With r²SCAN, we obtain for monoclinic Hf<sub>3</sub>Fe<sub>5</sub>P<sub>4</sub> [Pm, no. 6] a density of states at the Fermi energy including spin-orbit interaction of 0.41 per eV per atom and a cohesive energy including spin-orbit coupling of 5.33 eV/atom.
Calculations on orthorhombic Ba<sub>3</sub>Ag<sub>2</sub>Sn<sub>7</sub> [Cmmm, no. 65] with r²SCAN yield a number of electrons in occupied 5p states per Sn atom of 3.0 and a DOS-weighted average of E − E<sub>F</sub> over occupied Sn 5p states of -2.19 eV.
Calculations on rhombohedral Mn<sub>2</sub>Co<sub>5</sub>Ga<sub>3</sub> [R-3m, no. 166] with r²SCAN yield a magnetization M of 0.00 Bohr magnetons per atom.
In the lab, Cd0.2Zn0.8Se (alloy, zincblende, F-43m) shows a band gap of 2.37 eV (film, 300 K, spectroscopic ellipsometry). With r²SCAN, we obtain for tetragonal ordered Cd<sub>0.2</sub>Zn<sub>0.8</sub>Se [I-4m2, no. 119] a r2SCAN band gap without spin-orbit coupling of 1.59 eV.
With r2SCAN+rVV10, we obtain for orthorhombic AgSeF<sub>5</sub> [Pnma, no. 62] a Se–F nearest-neighbor distance of 1.75 Å and an Ag–F nearest-neighbor distance of 2.50 Å.
Calculations on Ti3NbMn [C2/m] with r²SCAN yield a Ti–Mn nearest-neighbor distance of 2.44 Å, a minimum Mn–Mn interatomic distance of 2.53 Å and a Ti–Nb nearest-neighbor distance of 2.80 Å.
With r2SCAN+rVV10 shifted to the HSE06 gap, we obtain for monoclinic C<sub>34</sub>H<sub>18</sub>O<sub>2</sub> [C2, no. 5] a refractive index in the long-wavelength limit of 2.02, an ion-clamped dielectric constant of 4.06, a refractive index at a wavelength of 589 nm of 2.19, a long-wavelength birefringence of 0.365, a Δn at 589 nm of 0.485 and a photon energy at which the direct absorption coefficient reaches 1 μm⁻¹ of 2.60 eV.
With r²SCAN, we obtain for monoclinic SrCuCrSe<sub>3</sub> [P2<sub>1</sub>/m, no. 11] a calculated volume deformation potential of the minimum direct band gap of -1.55 eV, a log-log slope of magnetic moment versus volume of 0.38 and a K of 53.5 GPa.
Calculations on monoclinic Ni<sub>4</sub>Au<sub>2</sub>Si<sub>7</sub> [C2/m, no. 12] with r²SCAN yield a single-crystal elastic constant C46 of -17.0 GPa.
Calculations on rhombohedral Cs<sub>3</sub>Rb<sub>3</sub>MgF<sub>8</sub> [R-3m, no. 166] with r²SCAN yield an absolute value of the nuclear quadrupole coupling constant of rubidium of 29.2 MHz, a highest NQR transition frequency for Rb of 15.1 MHz, an EFG tensor eigenvalue V<sub>zz</sub> for Mg of 0.138 ×10²¹ V/m², an EFG asymmetry parameter η at the Mg site of 0.00, an absolute value of the nuclear quadrupole coupling constant of magnesium of 0.666 MHz and a highest NQR transition frequency for Mg of 0.200 MHz.
With r²SCAN, we obtain for tetragonal Zr<sub>5</sub>Ni<sub>2</sub>Ir [I4/mcm, no. 140] an optical dielectric constant (real part, 633 nm) of -2.4 and an ε″(633 nm) of 23.
Calculations on Y2ScZn2 [P4/mbm] with r²SCAN yield an average atomic basin volume of yttrium from Bader analysis of 18.3 Å³, an average atomic basin volume of scandium from Bader analysis of 19.9 Å³ and an average atomic basin volume of zinc from Bader analysis of 31.2 Å³.
Calculations on orthorhombic SrLaAuTe<sub>2</sub>Se [Cmcm, no. 63] with r2SCAN+rVV10 yield a modulus of rigidity of 23.7 GPa, a modulus of elasticity in tension of 60.7 GPa, a Poisson's ratio ν of 0.28, a theoretical density of 7.01 g cm⁻³, a K of 46.6 GPa and a universal anisotropy index A^U of 0.19.
With r²SCAN, we obtain for cubic AuIr<sub>2</sub>S<sub>4</sub> [Fd-3m, no. 227] a modulus of rigidity of 32.0 GPa, a modulus of elasticity in tension of 88.6 GPa, a Poisson's ratio ν of 0.39, a theoretical density of 9.23 g cm⁻³, a K of 129 GPa and a universal anisotropy index A^U of 0.10.
With r²SCAN, we obtain for trigonal Sc<sub>4</sub>Ni<sub>2</sub>Cu<sub>3</sub> [P-3m1, no. 164] a calculated energy band gap of 0.00 eV.
With r²SCAN, we obtain for ZrTa2C [Cmmm] a modulus of rigidity of 51.8 GPa, a modulus of elasticity in tension of 142 GPa, a Poisson's ratio ν of 0.37, a theoretical density of 11.9 g cm⁻³, a K of 188 GPa and a universal anisotropy index A^U of 31.